First-principles data

| Formula | Space group | System | Theory | Result | experimental value |
|---|---|---|---|---|---|
| In<sub>2</sub>GeSiO<sub>7</sub> | Cm, #8 | biaxial ε<sub>∥</sub> = +1.6%, (001) plane | MACE-MPA-0 (machine-learned potential) | volume 13.1 Å³/atom | - |
| In<sub>2</sub>B<sub>4</sub>NSb<sub>5</sub> | P3m1, #156 | - | DFT-PBEsol | volume 19.8 Å³/atom | - |
| corundum-type Ti2O3 | R-3c | - | GFN1-xTB (tight binding) | volume 9.5 Å³/atom | volume 10.53 Å³/atom (diffraction) |
| Li<sub>2</sub>MnCoP<sub>2</sub> | P-4m2, #115 | - | PBE+rVV10L | density of states within about 0.2 eV of the Fermi level 0.552 states/eV per atom | - |
| gray selenium (Se) | - | biaxial ε<sub>∥</sub> = +1%, (0001) plane | PBE+D3(BJ) | energy relative to the unstrained cell 0.361 meV/atom; mean in-plane stress, positive in tension 0.287 GPa | - |
| Ca2GeO4 | P21/c | - | DFT-PBEsol | lowest optical phonon at the zone centre (negative if imaginary) 59.08 cm⁻¹ | - |
| ZrNb<sub>2</sub>N<sub>3</sub> | P-3m1, #164 | pressurized to 8 GPa | DFT-PBEsol | volume 10.6 Å³/atom | - |
| Ba<sub>2</sub>BiTaO<sub>6</sub> | P4/mmm, #123 | - | DFT-PBE | density of states within about 0.2 eV of the Fermi level 0.105 states/eV per atom | - |
| alpha-sodium disulfide | P-62m, #189 | - | PET-OMat-S (machine-learned potential) | volume 22.9 Å³/atom | NaS (R-3m): volume 26.23 Å³/atom (diffraction) |
| Cd3Zn3S5Te | P3m1 | - | Stillinger-Weber (force field) | elastic constant C44 30.97 GPa; Poisson's ratio (Hill average) 0.299; longitudinal speed of sound in a polycrystal 5.263 km/s; transverse speed of sound in a polycrystal 2.819 km/s; elastic Debye temperature 326.5 K | - |
| GeSiC2 | P3m1 | +1.2% biaxial strain in the (11-20) plane | DFT-PBEsol | strain normal to the (11-20) plane -0.376 % | - |
| lithium osmate (LiOsO<sub>3</sub>) | R-3c, #167 | biaxial ε<sub>∥</sub> = +0.75%, (0001) plane | LAK | density of states within about 0.2 eV of the Fermi level 0.523 states/eV per atom; energy relative to the unstrained cell 0.878 meV/atom; mean in-plane stress, positive in tension 2.222 GPa | - |
| ScLuAl<sub>2</sub>O<sub>6</sub> | I-42m, #121 | - | MACE-MPA-0 (machine-learned potential) | energy of formation -3.33 eV/atom | - |
| rhombohedral ordered ZnS0.25Se0.25Te0.5 | R3m | - | PET-OMAD-S (machine-learned potential) | volume 24.3 Å³/atom | - |
| HfTi<sub>3</sub>O<sub>8</sub> | Cm, #8 | applied [001]–[010] shear of +2.4% | DFT (r2SCAN) | calculated smallest direct gap 3.432 eV | - |
| HfSiO4 | R-3m | at 8 GPa | mBJ | calculated band gap 6.76 eV | HfSiO4 (amorphous) at ambient pressure: band gap 6.0 eV |